Calculated properties

Calculations on PbHgSn$_2$Se$_4$ in Cccm with r²SCAN yield a ρ of 7.418 g/cm3, an average nearest-neighbor distance ⟨d$_{NN}$⟩ of 2.969 Å, a cell parameter a of 8.428 Å, a unit-cell edge length b of 12.12 Å, a unit-cell parameter c of 8.428 Å and an average distance d$_{avg}$ from Hg to the 6 nearest atoms of 3.018 Å.
Calculations on ScIn$_3$Al$_3$N$_7$ in Cm with r²SCAN yield a ρ of 5.187 g/cm3, an average nearest-neighbor distance ⟨d$_{NN}$⟩ of 1.958 Å, a cell parameter a of 11.15 Å, a unit-cell edge length b of 3.310 Å, a unit-cell parameter c of 9.902 Å and an angle β between the conventional lattice vectors a and c of 95.20 deg.
With rev-vdW-DF2, we obtain for SnPbSe2 in Pmc21 a ρ of 7.171 g/cm3, an average nearest-neighbor distance ⟨d$_{NN}$⟩ of 2.804 Å, an average distance d$_{avg}$ from Sn to the 3 nearest atoms of 2.804 Å and an average distance d$_{avg}$ from Pb to the 3 nearest atoms of 2.947 Å.
Calculations on K$_4$CuAgSb$_2$ in C2/m with HSE yield a ρ of 3.493 g/cm3, an average nearest-neighbor distance ⟨d$_{NN}$⟩ of 3.081 Å, a cell parameter a of 8.197 Å, a unit-cell edge length b of 10.56 Å, a unit-cell parameter c of 6.279 Å and an angle β between the conventional lattice vectors a and c of 91.56 deg.
Calculations on Ta5MoSi8 in Amm2 with r²SCAN yield a ρ of 9.765 g/cm3, an average nearest-neighbor distance ⟨d$_{NN}$⟩ of 2.665 Å, a cell parameter a of 4.647 Å, a unit-cell edge length b of 4.647 Å, a unit-cell parameter c of 19.30 Å and an average distance d$_{avg}$ from Mo to the 10 nearest atoms of 2.737 Å.
With r²SCAN, we obtain for tetragonal silver indium sulfide a ρ of 4.842 g/cm3, an average nearest-neighbor distance ⟨d$_{NN}$⟩ of 2.500 Å, a cell parameter a of 5.892 Å, a unit-cell parameter c of 11.33 Å and an average distance d$_{avg}$ from S to the 4 nearest atoms of 2.520 Å. Experiment gives AgInS2 (I-42d) a density of 5 g/cm³ (chalcopyrite, X-ray) and a = 5.879, c = 11.204 Å (single crystal, powder X-ray diffraction).
Calculations on Sn3Si3N8 in Pm with HSE yield a ρ of 4.963 g/cm3, an average nearest-neighbor distance ⟨d$_{NN}$⟩ of 1.808 Å, a cell parameter a of 8.184 Å, a unit-cell edge length b of 3.140 Å, a unit-cell parameter c of 8.250 Å and an angle β between the conventional lattice vectors a and c of 119.3 deg.
Calculations on Al2Co2Ni2CuAg in Cmmm with GGA-PBEsol yield a ρ of 8.066 g/cm3, an average nearest-neighbor distance ⟨d$_{NN}$⟩ of 2.465 Å, an average distance d$_{avg}$ from Cu to the 12 nearest atoms of 2.546 Å and an average distance d$_{avg}$ from Ag to the 12 nearest atoms of 2.595 Å.
Calculations on HfCu$_2$Ni in Pmn2$_1$ with r²SCAN yield a ρ of 11.26 g/cm3, an average nearest-neighbor distance ⟨d$_{NN}$⟩ of 2.532 Å, an average distance d$_{avg}$ from Ni to the 12 nearest atoms of 2.661 Å and an average distance d$_{avg}$ from Cu to the 12 nearest atoms of 2.667 Å.
Calculations on CrMo$_3$B$_4$ in Cm with r²SCAN yield a ρ of 8.059 g/cm3, an average nearest-neighbor distance ⟨d$_{NN}$⟩ of 2.046 Å, a cell parameter a of 6.200 Å, a unit-cell edge length b of 6.089 Å, a unit-cell parameter c of 4.461 Å and an angle β between the conventional lattice vectors a and c of 110.4 deg.
With r²SCAN, we obtain for Nb$_4$CoPt$_3$Ge$_4$ in Pm a ρ of 11.68 g/cm3, an average nearest-neighbor distance ⟨d$_{NN}$⟩ of 2.504 Å, a cell parameter a of 6.484 Å, a unit-cell edge length b of 3.849 Å, a unit-cell parameter c of 7.443 Å and an angle β between the conventional lattice vectors a and c of 90.37 deg.
With r²SCAN, we obtain for Ag$_4$Hg$_2$Sn$_2$Se$_7$S in Pm a ρ of 6.192 g/cm3, an average nearest-neighbor distance ⟨d$_{NN}$⟩ of 2.557 Å, a cell parameter a of 7.055 Å, a unit-cell edge length b of 8.449 Å, a unit-cell parameter c of 7.446 Å and an angle β between the conventional lattice vectors a and c of 90.39 deg.
With r²SCAN, we obtain for Zr$_4$Ir$_3$PtGa$_2$Al$_2$ in Imm2 a ρ of 10.62 g/cm3, an average nearest-neighbor distance ⟨d$_{NN}$⟩ of 2.602 Å, a cell parameter a of 4.360 Å, a unit-cell edge length b of 12.65 Å, a unit-cell parameter c of 7.542 Å and an average distance d$_{avg}$ from Pt to the 11 nearest atoms of 2.901 Å.
Calculations on Sr$_2$ZnSeO$_6$ in Fm$\bar{3}$m with r²SCAN yield a ρ of 5.929 g/cm3, an average nearest-neighbor distance ⟨d$_{NN}$⟩ of 2.022 Å, a cell parameter a of 7.751 Å and an average distance d$_{avg}$ from Sr to the 12 nearest atoms of 2.743 Å.
With r²SCAN, we obtain for KV$_2$Br$_2$Cl$_4$ in C2 a ρ of 2.923 g/cm3, an average nearest-neighbor distance ⟨d$_{NN}$⟩ of 2.532 Å, a cell parameter a of 6.538 Å, a unit-cell edge length b of 11.00 Å, a unit-cell parameter c of 7.004 Å and an angle β between the conventional lattice vectors a and c of 93.54 deg.
Calculations on Ag$_7$In$_2$Sn in Cm with r²SCAN yield a ρ of 9.680 g/cm3, an average nearest-neighbor distance ⟨d$_{NN}$⟩ of 2.919 Å, a cell parameter a of 15.27 Å, a unit-cell edge length b of 4.237 Å, a unit-cell parameter c of 5.979 Å and an angle β between the conventional lattice vectors a and c of 101.9 deg.
With r²SCAN, we obtain for SnSiO$_4$ in Pmmm a ρ of 5.788 g/cm3, an average nearest-neighbor distance ⟨d$_{NN}$⟩ of 1.874 Å, a cell parameter a of 2.947 Å, a unit-cell edge length b of 6.347 Å, a unit-cell parameter c of 6.466 Å and an average distance d$_{avg}$ from Sn to the 6 nearest atoms of 1.998 Å.
With GGA-PBEsol, we obtain for CdHgZn2Te2Se2 in Pm a ρ of 6.317 g/cm3, an average nearest-neighbor distance ⟨d$_{NN}$⟩ of 2.557 Å, a cell parameter a of 7.093 Å, a unit-cell edge length b of 4.295 Å, a unit-cell parameter c of 7.395 Å and an angle β between the conventional lattice vectors a and c of 90.01 deg.
With r²SCAN, we obtain for AgPt$_3$Au$_4$Al$_8$ in P1 a ρ of 10.61 g/cm3, an average nearest-neighbor distance ⟨d$_{NN}$⟩ of 2.530 Å, a cell parameter a of 5.929 Å, a unit-cell edge length b of 6.392 Å, a unit-cell parameter c of 7.006 Å and an average distance d$_{avg}$ from Ag to the 11 nearest atoms of 2.846 Å.
Calculations on BaSrRh6Zn4 in P6/mmm with r²SCAN yield a ρ of 8.611 g/cm3, an average nearest-neighbor distance ⟨d$_{NN}$⟩ of 2.657 Å, a cell parameter a of 5.568 Å, a unit-cell parameter c of 7.929 Å, an average distance d$_{avg}$ from Sr to the 18 nearest atoms of 3.345 Å and an average distance d$_{avg}$ from Ba to the 18 nearest atoms of 3.355 Å.
Calculations on Sc$_3$Zn$_4$SnSi in P$\bar{6}$ with r²SCAN yield a ρ of 5.674 g/cm3, an average nearest-neighbor distance ⟨d$_{NN}$⟩ of 2.643 Å, a cell parameter a of 6.630 Å, a unit-cell parameter c of 4.175 Å, an average distance d$_{avg}$ from Si to the 9 nearest atoms of 2.713 Å and an average distance d$_{avg}$ from Sn to the 9 nearest atoms of 2.851 Å.
Calculations on Zr$_4$Sn$_4$Fe$_2$CoNi in P4 with GGA-PBEsol yield a ρ of 8.519 g/cm3, an average nearest-neighbor distance ⟨d$_{NN}$⟩ of 2.563 Å, a cell parameter a of 6.531 Å, a unit-cell parameter c of 4.885 Å, an average nearest-neighbor distance for cobalt atoms of 2.247 Å and an average nearest-neighbor distance for nickel atoms of 2.292 Å.
With r²SCAN, we obtain for Sr$_4$Ga$_2$SiGeN$_2$ in Pm a ρ of 4.411 g/cm3, an average nearest-neighbor distance ⟨d$_{NN}$⟩ of 2.288 Å, a cell parameter a of 6.916 Å, a unit-cell edge length b of 4.050 Å, a unit-cell parameter c of 8.774 Å and an angle β between the conventional lattice vectors a and c of 108.6 deg.
With GGA-PBEsol, we obtain for Al3GaO4 in C2 a ρ of 3.476 g/cm3, an average nearest-neighbor distance ⟨d$_{NN}$⟩ of 1.897 Å, a cell parameter a of 4.997 Å, a unit-cell edge length b of 8.300 Å, a unit-cell parameter c of 5.000 Å and an angle β between the conventional lattice vectors a and c of 98.54 deg.